Computed values

Calculations on TaAcSr2N4 (Pmn21, #31) with DFT (r2SCAN) yield a 2p orbital population per N atom (occupied states) of 4.3 and a mean energy of the filled nitrogen 2p states measured from the valence band edge of -1.62 eV.

With DFT (r2SCAN), we obtain for φ-Al10Mn3 a formation energy per atom of -0.2 eV atom⁻¹.

With DFT (r2SCAN), we obtain for AuRu2Y5 (I4/mcm, #140) a 4d orbital population per Y atom (occupied states) of 2.0, a centre of gravity of the occupied Y 4d states with respect to the Fermi energy of -1.81 eV, a 4d orbital population per Ru atom (occupied states) of 7.6, a centre of gravity of the occupied Ru 4d states with respect to the Fermi energy of -1.91 eV, a 5d orbital population per Au atom (occupied states) of 9.6 and a centre of gravity of the occupied Au 5d states with respect to the Fermi energy of -4.82 eV.

With r2SCAN+rVV10, we obtain for UAgYS4 (Imma, #74) a Drude plasma energy ħΩ_p of 0.33 eV, an RMS Fermi velocity of 1.19 ×10⁵ m/s, a ρ_0λ product of 611 ×10⁻¹⁶ Ω m², a min. plasma freq. of 0.32 eV, a maximum plasma frequency of 0.34 eV and a ρλ product along the best axis of 546 ×10⁻¹⁶ Ω m².

Calculations on Bi4MnSe7 (Cm) with r2SCAN+rVV10 yield a V/N of 28 A^3/atom.

With DFT (r2SCAN), we obtain for PtGe13Si17P (P1, #1) a main component V_zz of the EFG tensor at P of -5.53 ×10²¹ V/m² and an asymmetry parameter of the electric field gradient at P of 0.09.

Calculations on IrRb2F6 (P-3m1, #164) with DFT (r2SCAN) yield a V/N of 16 A^3/atom. When it is measured, the volume is 16.45 Å³/atom (296 K, diffraction).

With r2SCAN shifted to the HSE06 gap, we obtain for IrPdBaO6 (P312, #149) a theoretical energy difference ΔE (absorption onset minus band gap) of 0.13 eV, an E_onset (direct absorption, α = 10/μm) of 2.38 eV, a 589 nm absorption coefficient due to k-conserving transitions of 0.64 per μm and an ideal PCE at 0.5 μm absorber thickness (direct transitions only) of 19.4 %.

Calculations on Li2O2Br2 (C2/m, #12) with r2SCAN+rVV10 yield a 4p orbital population per Br atom (occupied states) of 5.7, a mean energy of the filled bromine 4p states measured from the valence band edge of -1.20 eV, a 2p orbital population per O atom (occupied states) of 3.7 and a mean energy of the filled oxygen 2p states measured from the valence band edge of -5.46 eV.

Calculations on ordered TiSe1.5S0.5 (Pm, #6) with r2SCAN+rVV10 yield a formation energy per atom of -1.4 eV atom⁻¹.

With DFT (r2SCAN), we obtain for Nd2Li2Si3 (Cmcm, #63) an unscreened Drude plasma energy of 1.91 eV, a minimum Drude plasma frequency over polarization directions of 1.48 eV, an energy of the lowest plasmon mode of 14.43 eV, a solar-weighted absorptance of an optically thick sample of 52 %, a luminous transmittance of a 10 nm thick film of 24 % and a hyperbolic window width of 0.00 eV.

Calculations on Na6TiI8 (R-3m) with r2SCAN+U+rVV10 yield a shortest Ti–I bond length of 2.99 Å and a shortest Na–I bond length of 3.17 Å.

Calculations on Zn3Sr2Ge (Pmm2, #25) with DFT (r2SCAN) yield a main component V_zz of the EFG tensor at Ge of 4.47 ×10²¹ V/m², an asymmetry parameter of the electric field gradient at Ge of 0.49, a Ge quadrupolar coupling magnitude of 21.2 MHz and a highest Ge NQR frequency of 3.46 MHz.

Calculations on HfLi8O6 (R-3, #148) with r2SCAN shifted to the HSE06 gap yield an E_onset (direct absorption, α = 1/μm) of 7.45 eV, a theoretical energy difference ΔE (absorption onset minus band gap) of 0.31 eV, an E_onset (direct absorption, α = 10/μm) of 7.54 eV, a 589 nm absorption coefficient due to k-conserving transitions of 0.00 per μm and an ideal PCE at 0.5 μm absorber thickness (direct transitions only) of 0.0 %.

With DFT (r2SCAN), we obtain for GaZn2La6 (Fmmm, #69) a 5d orbital population per La atom (occupied states) of 2.4, a centre of gravity of the occupied La 5d states with respect to the Fermi energy of -1.28 eV, a 4f orbital population per La atom (occupied states) of 0.1, a centre of gravity of the occupied La 4f states with respect to the Fermi energy of -0.81 eV, a 3d orbital population per Zn atom (occupied states) of 9.9 and a centre of gravity of the occupied Zn 3d states with respect to the Fermi energy of -7.21 eV.

Calculations on Sr4As2Te (Fd-3m, #227) with hybrid DFT (HSE06) yield a theoretical direct band gap of 1.87 eV, a theoretical E_g (with SOC) of 1.82 eV and a theoretical smallest direct gap including spin–orbit coupling (SOC) of 1.82 eV.

With r2SCAN+rVV10, we obtain for C6H2O2Cl4·3H2O (P-1) a valence-band separation E_v1 − E_v2 of 0.39 eV.

With r2SCAN+rVV10, we obtain for SnHgBaSe4 (Ama2, #40) a formation energy per atom of -1.0 eV atom⁻¹.

With DFT (r2SCAN), we obtain for Fe4YbP12 (Im-3, #204) an Yb 5d PDOS at E_F (states/eV/Yb atom) of 0.063, an Yb 4f PDOS at E_F (states/eV/Yb atom) of 0.58, a Fe 3d PDOS at E_F (states/eV/Fe atom) of 0.80 and a P 3p PDOS at E_F (states/eV/P atom) of 0.11.

Calculations on Sr9As4S15 (R3m, #160) with r2SCAN + spin-orbit coupling yield a valence-band spin splitting of 0.00 meV and a spin splitting Δ_CB of 0.00 meV.

Calculations on Al2EuTe4 (P4/nbm, #125) with r2SCAN+rVV10 yield a shortest Al–Te bond length of 2.63 Å and a shortest Eu–Te bond length of 3.45 Å.

With r2SCAN+rVV10, we obtain for Zn2P2S6 (zinc phosphorus trisulfide) (P-1, #2) a stiffness coefficient c11 of 110 GPa, a stiffness coefficient c12 of 25.1 GPa, a stiffness coefficient c13 of 6.1 GPa, a stiffness coefficient c22 of 78.2 GPa, a stiffness coefficient c23 of 2.9 GPa and a stiffness coefficient c33 of 32.1 GPa.

Calculations on VFrCl3 (P63/mmc, #194) with r2SCAN+U+rVV10 yield a mean Fr Bader volume of 40.1 Å³, a mean V Bader volume of 11.0 Å³ and a mean Cl Bader volume of 29.2 Å³.

Calculations on C15H18NOP (P21, #4) with r2SCAN+rVV10 yield an E_hull of 197 meV/atom, a cohesive energy E_c of 4.77 eV atom⁻¹ and a D_calc of 1.29 g/cm³.